Simulation summary

1. PtTe (10$\bar{1}$1) surface in R$\bar{3}$m, 10.1-Å-thick slab: DFT-PBEsol ⟨d$_{NN}$⟩ 2.570 angstrom, distance between the top and bottom atomic planes of the slab 10.61 angstrom, minimum interatomic distance 2.561 angstrom
2. hafnium titanate (HfTiO$_4$) in Pc: HSEsol computed electronic band gap 4.46 eV [expt.: HfTiO4 (orthorhombic, Pbcn): optical gap 3.42 eV (film, as deposited, indirect allowed transition, XPS Hf:Ti 0.48:0.52, optical absorption)]
3. HfTiSi$_2$ in Pmn2$_1$: SCAN mean density of states in a window of roughly ±0.4 eV centred on E$_F$ 0.320 states/eV per atom
4. Ca4CTeI2 in C2/m: DFT-PBEsol hole effective mass (harmonic mean over directions) 1.898 m0
5. MnTe in P63/mmc: HSEsol (remark: not the ground state) magnetization M 2.25 Bohr magnetons per atom
6. InAl$_2$BP$_4$ (11$\bar{2}$0) surface in P3m1, 3.8-Å-thick slab: PBEsol+D3 computed smallest valence-to-conduction band gap at the same k-point 1.292 eV
7. Li3PS2Se2 in Fmm2, (110) surface, 11.6 Å film: HSE06@PBE (remark: doubtful: the step to a band edge, which was taken from another method's bands, may not hold here) computed smallest valence-to-conduction band gap at the same k-point 3.256 eV
8. Sb$_2$Se$_2$Te in R3m, nanosheet, 3-layer-thick film: DFT (LDA) (remark: doubtful) electron affinity (EA) 4.58 eV
9. potassium chloride (KCl), (110)-cut slab, ~8 Å thick, outermost K replaced by Na: DFT-r2SCAN (remark: doubtful: the cell isn't fully relaxed) ionization energy 6.32 eV
10. Fe$_3$PtPd$_4$Ni$_4$ in Pm: SevenNet-0 (machine-learned potential) bulk modulus K 150 GPa
11. Ge₃SSeTe in Cm: DFT-PBE mean atomic volume 24.8 Å³/atom
12. ZrSiC2 in P63mc: optB88-vdW (remark: doubtful: it includes the strain energy of another functional's geometry) formation energy from the elements -0.09 eV atom⁻¹
13. wurtzite aluminum arsenide (10$\bar{1}$0) surface in P6$_3$mc, 10.4-Å-thick slab: LAK computed smallest valence-to-conduction band gap at the same k-point 2.347 eV [expt.: bulk AlAs (zincblende, F-43m): smallest direct gap 3.02 eV (300 K, earlier measurement quoted from literature)]
14. β-molybdenum monoboride (001) surface in Cmcm, 6.1-Å-thick slab: DFT (LDA) computed electronic band gap 0.00 eV [expt.: bulk MoB (β, Cmcm): band gap 0 eV (metallic, no gap)]
15. Mg$_3$ZnO$_4$ (11$\bar{2}$0) surface in P3m1, 6.4-Å-thick slab: TPSS (remark: doubtful: it includes the strain energy of another functional's geometry) surface formation energy 1.28 J/m²
16. Pt$_4$P$_7$Sb in R3, $\mathrm{Sn_{P}}$ (site 2 of 3), Sn doping level: 7.14%: DFT-PBEsol computed maximum bandgap in the neighbourhood of the Fermi energy 0.414 eV, computed E$_{gap}$ (HOMO-LUMO) 0.000 eV
17. Cu4SbAs in P4mm, P substituting for As, 1 in 4: DFT-PBEsol substitutional energy 0.08 eV
18. Cd$_3$Se$_2$S (010) surface in Cmc2$_1$, 11.0-Å-thick slab: DFT-r2SCAN surface formation energy 0.35 J/m²
19. KAgTe (100) surface in P4/nmm, 14.2-Å-thick slab: DFT-HSE06 ionization energy 4.00 eV
20. cadmium germanium nitride (CdGeN$_2$) in P3m1, $\mathrm{Al_{Ge}}$, ε$_{biaxial}$ = +1%, strain plane (0001) in the ordered-cell basis, Al doping level 25%: RPBE mean density of states in a window of roughly ±0.4 eV centred on E$_F$ 0.233 states/eV per atom
21. tin (Sn) in P6$_3$/mmc, (0001) face, hydrogen-terminated film, 7.7 Å thick: DFT-PBE ionization energy 4.73 eV
22. W$_2$Mo (010) surface in Fmmm, 8.9-Å-thick slab: DFT-PBEsol ⟨d$_{NN}$⟩ 2.662 angstrom, distance between the top and bottom atomic planes of the slab 6.533 angstrom, minimum interatomic distance 2.655 angstrom
23. Ni3Sn-type Mg$_3$Cd (10$\bar{1}$1) surface, 11.0-Å-thick slab: DFT-PBEsol work function 3.84 eV
24. stishovite (silica), $\mathrm{F_{O}}$, 1 of 16 replaced: PBE+D3 computed maximum bandgap in the neighbourhood of the Fermi energy 4.302 eV, computed E$_{gap}$ (HOMO-LUMO) 0.000 eV [expt.: undoped SiO2 (P42/mnm): optical gap 8.75 eV (single crystal, 290 K, optical absorption threshold)]
25. 1T-HfSe2 in P-3m1, sheet, 1 layer: PBE+D3(BJ) cleaving energy 0.43 J/m²
26. C15 TaCo2 in Fd-3m, Fe substituting for Co, 1 in 16: DFT-PBE mean density of states in a window of roughly ±0.4 eV centred on E$_F$ 1.423 states/eV per atom, spin polarisation in the vicinity of the Fermi level -13.21 %, maximum site-projected spin moment 1.657 μB
27. Fe$_3$Ni$_2$Au$_3$ in P2/m: DFT (LDA) spin polarisation in the vicinity of the Fermi level -50.90 %, maximum site-projected spin moment 2.596 μB
28. platinum disulfide (PtS$_2$) in P$\bar{3}$m1, nanosheet, 3-layer-thick film: DFT-HSE06 computed electronic band gap 1.11 eV [expt.: PtS2 (1T layered, P-3m1): band gap 1.03 eV (few layers, film, 3.8 nm, 77 K, STS)]
29. TiW (100) surface in Cmmm, 6.3-Å-thick slab: DFT-r2SCAN work function 3.79 eV
30. scandium tantalate (ScTaO$_4$) in I4$_1$md, (110) face, 4.8-Å-thick slab: DFT-PBE computed smallest valence-to-conduction band gap at the same k-point 4.362 eV
31. NbSi$_2$C$_3$ in P3m1, neutral $\mathrm{V_{Si}}$ (site 2 of 2), periodic cell with 24 atoms: DFT-PBE mean density of states in a window of roughly ±0.4 eV centred on E$_F$ 0.273 states/eV per atom
32. fcc nickel (111) surface, 16.3-Å-thick slab: DFT (LDA) mean density of states in a window of roughly ±0.2 eV centred on E$_F$ 1.883 states/eV per atom, spin polarisation in the vicinity of the Fermi level -80.62 %, maximum site-projected spin moment 0.653 μB